Cd2HfSnO6 (R3) was studied in GGA-PBEsol, where its ΔE$_f$ equals -2.01 eV/atom. Within rVV10, In$_2$SrF$_4$ (I4/mmm) is found to have a D$_{calc}$ of 4.910 g/cm³, a nearest-neighbor distance averaged over all atoms of 2.482 Å, a length of lattice vector a of 4.103 Å, a unit cell dimension c of 15.80 Å and a Sr-site bond length averaged over the 8 nearest neighbours of 2.511 Å. Within PET-MAD-S 1.6 (machine-learned potential), PdPtBr$_6$ (R-3) is found to have a ΔE$_f$ of -0.46 eV/atom. TiFeCo$_3$Au (R3m) was studied in TM (remark: doubtful: it includes the strain energy of another functional's geometry), where its ΔE$_f$ equals -0.16 eV/atom. Within GGA-PBEsol, V2CGe (R3m) is found to have an electrical resistivity at 300 K of 21.0 μΩ-cm. As measured, V2CGe (P63/mmc) has a resistivity of 21 μΩ cm (295 K). Mn$_5$Al$_3$ (Im-3m) was studied in r2SCAN+rVV10, where its mean atomic volume equals 13.9 Å3/atom. Ti$_2$Te (P6$_3$/mmc) was studied in GGA-PBEsol, where its ΔE$_f$ equals -0.34 eV/atom. Within RS-DDH+SOC, BaPbHf$_2$O$_6$ (Imm2) is found to have a calculated bandgap of 4.95 eV.